DFT results

Formula, Space group, System, experimental value, Functional, Calculated E_gap [eV]
FrAg2CuSe2, "C2/m, monoclinic", -, -, DFT-HSE06, 2.8
Se2S, P1, -2.4% biaxial strain in the (001) plane, -, TASK, 2.2
body-centered cubic Zr, -, -, "band gap = 0 eV (β (bcc), metallic, no gap)", LAK, 0.0
ZrMnRh2, P4/mmm, -, -, HLE17, 0.0
Sn3Si5C6Ge2, "P3m1, trigonal", under biaxial strain of -0.8% in the (0001) plane, -, DFT-HSE06, 0.0
CdI2-type HfSe2, -, under uniaxial strain of +1.5% in the [1-100] direction, "unstrained HfSe2 (CdI2-type layered hexagonal, P-3m1): band gap = 1.22 eV (single crystal, 300 K, optical absorption)", B1WC, 1.2
ZrNbPd12Sb2, "I4/mmm, tetragonal", under uniaxial strain of +1.6% in the [100] direction, -, DFT-HSE06, 0.0
AgSbSe, Pnma, -, -, SG4, 0.0
Sn2Ge2C3, "R3m, rhombohedral", -, -, DFT-PBEsol, 0.0
PbMg2Cl6, P-31m, +2.25% shear strain between [1-100] and [11-20], -, DFT-HSE06, 5.2
Sn4AtI7, "Cm, monoclinic", -, -, DFT-HSE06, 2.2
MgV2O2F8, C2/m, at 1 GPa, -, HLE17, 3.4